PBEsol run on Sc3YIn2Ga3N9 (P31m), uniaxial [1-100] strain of -3% finished: volume = 11.1 Å³ per atom
r²SCAN run on zinc phosphide Zn3P2 (Pn-3m) finished: energy of formation = -0.07 eV per atom [measured: Zn3P2 (P42/nmc): formation enthalpy = -0.33 eV/atom (298 K)]
PBE run on lead titanium tin oxide PbTi2SnO6 (P4/mmm), at 6 gigapascals finished: volume = 12.0 Å³ per atom
PBE run on Pt2CoNi (I-4m2), on the lattice of Fe2CoNi finished: density of states within about 0.2 eV of the Fermi level = 1.265 states/eV per atom, mean Fermi velocity = 2.912 10⁵ m/s, spin polarisation near the Fermi level = -9.74 %, largest spin moment on one atom = 1.409 μB
r2SCAN0 run on tin oxide SnO (Pmn21) finished: calculated band gap = 2.95 eV [measured: SnO (P4/nmm): band gap = 0.7 eV]
WC run on intermetallic RhCuAl2 (P4/mmm), (001)-plane biaxial strain: -1% finished: density of states within about 0.2 eV of the Fermi level = 0.287 states/eV per atom, mean Fermi velocity = 7.404 10⁵ m/s
HSE06@PBE run on indium gallium aluminum phosphide InGaAlP3 (Cm) finished: calculated band gap = 2.24 eV
MACE-MPA-0 (machine-learned potential) run on rocksalt CdTe, (001)-plane biaxial strain: -4.5% finished: energy relative to the unstrained cell = 37.15 meV/atom, mean in-plane stress, positive in tension = -5.149 GPa
GFN1-xTB (tight binding) run on Th2S3-type Ti2O3, (001)-plane biaxial strain: +3% finished: energy relative to the unstrained cell = 15.01 meV/atom, mean in-plane stress, positive in tension = 8.489 GPa
PBE run on tantalum niobium oxide Ta3NbO10 (Pmm2), (001)-plane biaxial strain: +0.5% finished: hole mass (harmonic mean over directions) = 1.915 m_e, energy relative to the unstrained cell = 0.575 meV/atom, mean in-plane stress, positive in tension = 1.759 GPa
RPBE run on hafnium zirconium titanium oxide Hf2ZrTiO8 (P-42m) finished: calculated smallest direct gap = 3.426 eV
r²SCAN run on intermetallic YZr2Ni3Al3 (Ima2) finished: density of states within about 0.4 eV of the Fermi level = 0.530 states/eV per atom
PET-OMat-S (machine-learned potential) run on gallium aluminum oxide GaAlO3 (R3c), (0001)-plane biaxial strain: -1.2% finished: volume = 9.2 Å³ per atom
PBEsol run on columbite-type SnO2 finished: elastic Debye temperature = 497.5 K [measured: SnO2 (P42/mnm): Debye temperature = 570 K]
PET-OMat-S (machine-learned potential) run on hafnium titanium nitride HfTiN (Pmn21) finished: volume = 14.0 Å³ per atom
LDA run on AlSe (C2/m) (remark: without LO-TO splitting) finished: top optical phonon = 456 cm⁻¹
PBE run on hafnium niobium nitride HfNb5N6 (P-31m) finished: energy of formation = -1.02 eV per atom
PBE run on intermetallic LiCu2 (I4/mmm) finished: density = 5.876 g/cm³, mean distance to the nearest neighbour = 2.532 Å, lattice constant a = 3.035 Å, mean distance from the Li site to its 14 nearest neighbours = 2.718 Å
PBEsol run on magnesium zirconium oxide MgZrO3 (Cmcm) finished: volume = 11.9 Å³ per atom
rigid-ion Morse (force field) run on barium zirconium tin oxide Ba2ZrSnO6 (P4/mmm) finished: shear modulus (Hill average) = 99.08 GPa, Young's modulus (Hill average) = 248.2 GPa, elastic constant C11 = 324.8 GPa, elastic constant C12 = 88.76 GPa, elastic constant C13 = 90.32 GPa, elastic constant C33 = 314.8 GPa
PBE run on europium cobalt arsenide EuCo2As2 (I4/mmm) finished: net moment = 1.67 μB per atom [measured: saturation moment per atom = 1.408 μB (body-centered tetragonal ThCr2Si2 type, 2 K, high-field magnetization)]
PET-MAD-S 1.6 (machine-learned potential) run on B2 TlBr finished: bulk modulus = 20 GPa [measured: bulk modulus = 22.4 GPa (adiabatic)]
r²SCAN run on platinum palladium telluride PtPdTe4 (P21/c), uniaxial [001] strain of -1.2% finished: longest distance from Te to its first shell of neighbours = 3.060 Å, mean transverse strain = 0.410 %
PBEsol run on intermetallic TiAl (P-6m2), (0001)-plane biaxial strain: -1% (remark: without LO-TO splitting) finished: top optical phonon = 343 cm⁻¹